Calculated properties

Experimentally, V (Im-3m) at ambient pressure has a = 3.027 Å (diffraction) and a density of 6.022 g/cm³ (single crystal, 293 K). According to PBEsol, bcc vanadium (under 2.5 GPa) has a lattice constant a of 2.948 Å, a density of 6.606 g/cm³, a mean distance to the nearest neighbour of 2.553 Å, a shortest distance from V to its first shell of neighbours of 2.553 Å, a longest distance from V to its first shell of neighbours of 2.553 Å and a change in volume of -1.236 %.
At the PBE level, La₃AlO₆ in P3m1 shows a mean electron effective mass of 0.65 m_e.
At the PBEsol level, Sn₂Ge₂SeTe₃ in Cm (-3% [001] uniaxial strain, lateral dimensions fixed) shows a calculated smallest direct gap of 0.282 eV.
At the CHGNet 0.3.0 (machine-learned potential) level, NaRb₃H₄ in Pmmm (+1% [010] uniaxial strain) shows a volume of 23.7 Å³/atom.
According to PET-OMAD-S (machine-learned potential), AgCuAl₂ in P2/m has a volume of 14.7 Å³/atom.
According to PBE, ZnCuRh₄O₈ in F4̄3m (-2.4% (111) biaxial strain) has a lattice constant a of 8.560 Å, a density of 7.093 g/cm³, a mean distance to the nearest neighbour of 2.019 Å, a shortest distance from Zn to its first shell of neighbours of 1.994 Å and a longest distance from Zn to its first shell of neighbours of 2.014 Å.
At the PBE+U level, Ni₄PbMn₃O₁₂ in Im3̄ shows a lattice constant a of 7.422 Å.
At the WC level, RbGeBr2I in P4/mmm (at 4 GPa) shows a calculated band gap of 0.00 eV.
According to PBEsol, Fe₂NiB₃ in Cmcm (-4.5% (001) biaxial strain) has a density of states within about 0.4 eV of the Fermi level of 0.523 states/eV per atom, a spin polarisation near the Fermi level of -1.93 % and a largest spin moment on one atom of 0.148 μB.
In experiments on unstrained TiO2 (P42/mnm), the volume is 10.38 Å³/atom (diffraction). According to r2SCAN, titanium dioxide(B) in C2/m (-1% [010] uniaxial strain) has a volume of 11.9 Å³/atom.
According to PET-MAD-S 1.6 (machine-learned potential), GaAlN2 in P3m1 (-1% biaxial strain in the (0001) plane) has an energy relative to the unstrained cell of 3.047 meV/atom and a mean in-plane stress, positive in tension of -4.556 GPa.
At the r2SCAN level, Zr3V2N5 in Immm shows a net magnetic moment of 0.45 μB/atom.
At the PBE level, CdZnSSe in P3m1 (under biaxial strain of +2% in the (0001) plane, other dimensions fixed) (remark: without LO-TO splitting) shows a highest zone-center phonon frequency of 267 cm-1.
At the mBJ level, InGa₂Al₃N₆ in P3m1 (-3% [0001] uniaxial strain) shows a calculated band gap of 2.26 eV.
Experimentally, Mg0.5Zn0.5O (alloy) has a band gap of 4.5 eV (film, metastable solid solution). According to optB88-vdW, MgZnO₂ in Cm has a calculated band gap of 1.95 eV.
In experiments on AlAs (zincblende, F-43m), the bulk modulus is 77 GPa. At the GFN1-xTB (tight binding) level, WZ aluminum arsenide shows a bulk modulus of 67 GPa.
According to PBE, InAuSe in Cmme has a density of 6.240 g/cm³, a mean distance to the nearest neighbour of 2.630 Å, a lattice constant a of 6.073 Å, a lattice constant b of 10.86 Å and a mean distance from the Se site to its 2 nearest neighbours of 2.456 Å.
According to MACE-MPA-0 (machine-learned potential), hexagonal diamond (carbon) (+2% (0001) biaxial strain) has a lowest optical phonon at the zone centre (negative if imaginary) of 564.3 cm⁻¹.
According to PBEsol, SrCuNiAs₂ in I4̄m2 (+0.75% (110) biaxial strain) has a strain normal to the (110) plane of -0.703 %.
At the MACE-MPA-0 (machine-learned potential) level, LaTiO₂Se in P4/mmm shows a volume of 16.1 Å³/atom.
According to PBEsol, chalcopyrite copper aluminum ditelluride has a mean electron effective mass of 0.10 m_e.
At the LDA level, WMoN2 in P3m1 (+1.5% biaxial strain in the (0001) plane) (remark: doubtful) shows an energy relative to the unstrained cell of 10.28 meV/atom.
According to MACE-MPA-0 (machine-learned potential), PdCuSn₈ in C222 has a lowest optical phonon at the zone centre (negative if imaginary) of 28.98 cm⁻¹.
When unstrained Gd2O3 (Ia-3) is measured, the band gap is 5.5 eV. According to r2SCAN, hexagonal Gd2O3 in P-3m1 (+1% biaxial strain in the (0001) plane) has a calculated band gap of 4.08 eV.